Comparing methods with experiment: bulk modulus

MnPSe3 (R-3). Calculations give 29.5 GPa with r²SCAN+rVV10. In the lab it is 35 GPa (powder, high-pressure XRD equation of state).

Ni(OH)2 (P-3m1). Calculations give 67.21 GPa with rVV10, 65.39 GPa with rev-vdW-DF2, 74.38 GPa with r²SCAN+rVV10, 87.03 GPa with LDA+U and 73 GPa with r²SCAN+U+rVV10. Experiment gives 88 GPa.

alpha-PbF2. Calculations give 46.54 GPa with PET-OMAD-S (machine-learned potential), 52 GPa with r2SCAN, 51.43 GPa with PBEsol and 60 GPa with r²SCAN+rVV10. Measurements give 47 GPa (cotunnite type, orthorhombic, high-pressure synchrotron powder XRD) and 72 GPa (cotunnite (alpha), powder, 300 K, x-ray diffraction in diamond anvil cell).

rock-salt BaSe (Fm-3m). Calculations give 35.98 GPa with PBE, 38.1 GPa with HSE06, 38.7 GPa with r2SCAN, 44.4 GPa with LDA and 40.36 GPa with PBEsol. Experiment gives 43 GPa (high-pressure x-ray diffraction), 36 GPa (rock-salt), 41.5 GPa and 43.4 GPa.

B3 AlSb. Calculations give 55.93 GPa with r2SCAN, 53.9 GPa with PBEsol, 62.5 GPa with AFQMC on the volume (with the RPA's size correction), 56 GPa with HSE06 and 49.5 GPa with PBE. Measurements give 58 GPa (zincblende) and 58.17 GPa.

antifluorite Li2O. Calculations give 88.3 GPa with PBE0, 94.1 GPa with LDA, 87 GPa with r2SCAN, 79.51 GPa with PBE and 88.5 GPa with HSE06. Experiment gives 89 GPa (room temperature or extrapolated to static limit).

TiSb2 (I4/mcm). Calculations give 98 GPa with r²SCAN+rVV10, 97 GPa with r²SCAN+D4, 94 GPa with r2SCAN and 89 GPa with PBE. Experiment gives 91 GPa (CuAl2-type, resonant ultrasound spectroscopy).

cubanite (CuFe2S3) (Pnma). Calculations give 64.6 GPa with PBE, 64 GPa with HSE06, 70.1 GPa with r2SCAN, 59.8 GPa with PBE+U and 64.8 GPa with PBE0. In the lab it is 64 GPa (orthorhombic cubanite, powder, 300 K, XRD volume compression), 55.3 GPa (orthorhombic cubanite, single crystal, 300 K, single-crystal X-ray compression) and 55 GPa (orthorhombic cubanite, single crystal, 300 K, single-crystal XRD compression).